Task: estimate the r²SCAN result for Sn2La4Ca2PN in I4/mmm, tetragonal (remark: without LO-TO splitting).
Answer: highest zone-center phonon 354 cm-1

Task: estimate the r²SCAN result for V4Ta2CN2 in C2, monoclinic.
Answer: resistivity at 300 K 33 μΩ cm

Q: What does PET-OMat-S (machine-learned potential) give for Ni2Ag3 in R-3m?
A: The lowest optical phonon at the zone centre (negative if imaginary) is 49.93 cm⁻¹.

Task: estimate the HSE result for CuKH2 in I-42d, tetragonal.
Answer: theoretical smallest direct gap 3.920 eV

Task: estimate the RS-DDH result for ZnHg2MgTe4 in P3m1, trigonal (+3.38% shear strain between [11-20] and [0001]).
Answer: theoretical smallest direct gap 0.745 eV

Task: estimate the mBEEF result for Nb2GaInMg4N8 in Pm, monoclinic.
Answer: electron effective mass 1.38 m_e

Task: estimate the PET-OMat-S (machine-learned potential) result for antiperovskite InTi3N (+2% biaxial strain in the (001) plane, other dimensions held) (remark: without LO-TO splitting).
Answer: highest zone-center phonon 545 cm-1

Q: What does GGA-PBEsol give for Hg3Cd2S3Se2 in Imm2, orthorhombic (-1.2% biaxial strain in the (001) plane)?
A: The lowest optical phonon at the zone centre (negative if imaginary) is 20.92 cm⁻¹.

Task: estimate the r2SCAN+D4 result for diindium pentatelluride in C2/m, monoclinic (remark: doubtful: it includes the strain energy of another functional's geometry).
Answer: formation energy -0.3 eV/atom
In the lab, In2Te5 (phase not stated) shows a formation enthalpy of -45.8 kcal/mol (298 K).

Task: estimate the MVS result for GdSH in P63/mmc, hexagonal.
Answer: magnetic moment 2.3 μB/atom

Task: estimate the DD-r2SCANH result for hafnium tungstate in P-3m1, trigonal (-1.6% biaxial strain in the (0001) plane).
Answer: theoretical band gap 6.8 eV

Task: estimate the PBEsol+DMFT result for Ni3Fe3Sb2As in P-6, hexagonal (remark: not the ground state).
Answer: largest lasting moment of a d shell in the paramagnet 2.096 μB and largest instantaneous moment of a d shell 2.489 μB

Task: estimate the AM05 result for Sb6O8S in R-3, rhombohedral.
Answer: electron effective mass 0.78 m_e

Q: What does MACE-MPA-0 (machine-learned potential) give for ZnMn3C in Pm-3m, cubic (+1.2% biaxial strain in the (110) plane)?
A: The volume is 12 Å³/atom.

Q: What does GGA-PBEsol give for B2 CuPd in Pm-3m, cubic (at 12 GPa) (remark: without LO-TO splitting)?
A: The highest zone-center phonon is 251 cm-1.

Task: estimate the r2SCAN+SOC result for Hf2Mo2SSe5Te2 in Pm.
Answer: density of states within about 0.4 eV of the Fermi level 0.530 states/eV per atom

Q: What does PBE0-1/3 give for SnRhAgS4 in Imma, orthorhombic?
A: The theoretical band gap is 3.0 eV.

Q: What does PET-OMAD-S (machine-learned potential) give for rock salt tin(II) telluride in Fm-3m, cubic?
A: The Poisson's ratio (Hill average) is 0.286, the longitudinal speed of sound in a polycrystal is 3.312 km/s, the transverse speed of sound in a polycrystal is 1.812 km/s and the elastic Debye temperature is 191.5 K.
Experiment gives it a Poisson's ratio of 0.3 (ultrasonic pulse echo), a longitudinal speed of sound of 3250 m/s, or 3.25 km/s (ultrasonic pulse echo), a transverse speed of sound of 1750 m/s (ultrasonic pulse echo) and a Debye temperature of 132 K (cubic).

Task: estimate the MACE-MPA-0 (machine-learned potential) result for ZrHfSiGeO8 in I-4m2, tetragonal.
Answer: volume 12 Å³/atom

Q: What does r2SCAN+SOC give for Zn2Rh3Sb in P-3m1, trigonal?
A: The formation energy is -0.5 eV/atom.

Q: What does HSE give for AgLiRuSc3 in I4/mmm, tetragonal?
A: The bulk modulus is 74 GPa.

Q: What does LDA give for half-Heusler BiCoHf in F-43m, cubic?
A: The Poisson's ratio (Hill average) is 0.280, the longitudinal speed of sound in a polycrystal is 4.353 km/s, the transverse speed of sound in a polycrystal is 2.408 km/s and the elastic Debye temperature is 302.1 K.

Q: What does BEEF-vdW give for 3R-niobium diselenide (+0.5% biaxial strain in the (0001) plane) (remark: without LO-TO splitting)?
A: The highest zone-center phonon is 270 cm-1.

Q: What does r²SCAN give for Al2Ga3As5 in R3m, rhombohedral?
A: The volume is 23 Å³/atom.

Task: estimate the PET-OMat-S (machine-learned potential) result for InLiCs2Cl6 in P-3m1, trigonal (+1.5% uniaxial strain along [1-100], other dimensions held) (remark: without LO-TO splitting).
Answer: highest zone-center phonon 308 cm-1
In the lab, unstrained InLiCs2Cl6 (R-3m) shows a highest zone-centre phonon of 321 cm⁻¹ (powder, Raman).

Task: estimate the rVV10 result for V3Te2 in I4/mmm, tetragonal.
Answer: bulk modulus 59 GPa

Q: What does HSE give for GaInKNaF6 in F-43m, cubic (+1.5% shear strain between [001] and [110])?
A: The theoretical band gap is 5.1 eV.

Task: estimate the GGA-PBEsol result for zinc cyanamide in R-3m, rhombohedral (-0.8% biaxial strain in the (11-20) plane).
Answer: lattice constant c 13.88 Å, density 4.209 g/cm³, mean distance to the nearest neighbour 1.458 Å, shortest distance from C to its first shell of neighbours 1.232 Å, longest distance from C to its first shell of neighbours 1.232 Å and strain normal to the (11-20) plane 0.835 %

Task: estimate the r2SCAN+D3(BJ)-ATM result for Sr2Ag4Ga2SnSi in C2.
Answer: density of states within about 0.4 eV of the Fermi level 0.371 states/eV per atom

Q: What does r²SCAN give for Al2MgSe4 in I-42m, tetragonal?
A: The formation energy is -1.2 eV/atom.

Task: estimate the r²SCAN result for Cu3Ti in Fm-3m, cubic.
Answer: lowest optical phonon at the zone centre (negative if imaginary) 156.4 cm⁻¹

Q: What does GGA-PBEsol give for NiRu3Mo2 in P-6m2, hexagonal?
A: The formation energy is 0.1 eV/atom.